At the PBE+D3(BJ) level, the neutral V_{Sn} defect (next to 3 S and 3 Se) in S2SeSn2Te (P3m1) (24-atom cell, chemical potentials of the pure elements) shows a formation enthalpy of 2.83 eV.

According to r²SCAN, a (110)-oriented surface of Hg2K (Imma) (8.6 Å thick layer) has a surface energy γ of 0.29 J/m^2.

According to PBE, the (010) surface of Ga2AlSbAs2 (Imm2) (6.3 Å film) has a surface energy γ of 0.56 J/m^2.

At the PET-OMAD-S (machine-learned potential) level, the (11-20) surface of TlBiS2 (R-3m) (6.1 Å film) shows a surface energy γ of 0.63 J/m^2.

At the PBEsol level, CoIr (P4/mmm) shows a bulk modulus K of 320 GPa.

Experimentally, Na3PS4 (P-421c) has a volume of 21.44 Å³/atom (300 K, diffraction). At the revTPSS level, tetragonal Na3PS4 shows a mean atomic volume of 21.5 Å³/atom.

According to LDA, Zr3Se4Te2 (P3m1) has an electronic density of states near the Fermi level (within about 0.4 eV) of 0.213 states/eV per atom.

At the PBE level, Mo6W (C2/m) shows a mean atomic volume of 15.9 Å³/atom.

At the PBE+D3 level, a (0001)-oriented surface of phenacite-type Ge3N4 (4.7 Å thick layer) shows an electron affinity χ of 5.75 eV.

As measured, Fe3Ge (Pm-3m) has a saturation moment per atom of 1.65 μB (cubic). At the revPBE level, Fe3Ge (Pm-3m) shows a magnetic moment of 1.59 μB per atom.

According to LDA, a (11-20)-oriented surface of Cd2HgS2Se (P3m1) (4.3 Å thick layer) (remark: doubtful: it includes the strain energy of another functional's geometry) has a surface energy γ of 0.35 J/m^2.

At the PBEsol level, Br3ClK4 (Im-3m) shows a formation energy per atom of -1.84 eV atom⁻¹.

According to PBEsol, a (11-20)-oriented surface of Cd2SeTe (P3m1) (8.9 Å thick layer) has an electron affinity χ of 4.07 eV.

According to PET-OMat-S (machine-learned potential), Zr12MnNiTe4 (P-62m) has a Voigt–Reuss–Hill shear modulus of 44.60 GPa, a Young's modulus (Voigt–Reuss–Hill average) of 117.2 GPa, a C11 of 166.0 GPa, a C12 of 76.27 GPa, a C13 of 84.56 GPa and a C33 of 130.2 GPa.

When bulk OZn (hexagonal) is measured, the band gap is 3.2 eV (300 K, direct). At the PBE0@PBE level, a (001)-oriented surface of rock-salt OZn (Fm-3m) (12.8 Å thick layer) shows a calculated bandgap energy of 3.31 eV.

According to PW91, the neutral V_{In} defect in CsInO2 (P63/mmc) (32-atom supercell) has a calculated maximum gap around the Fermi energy of 2.112 eV and a calculated energy gap between occupied and unoccupied states of 0.000 eV.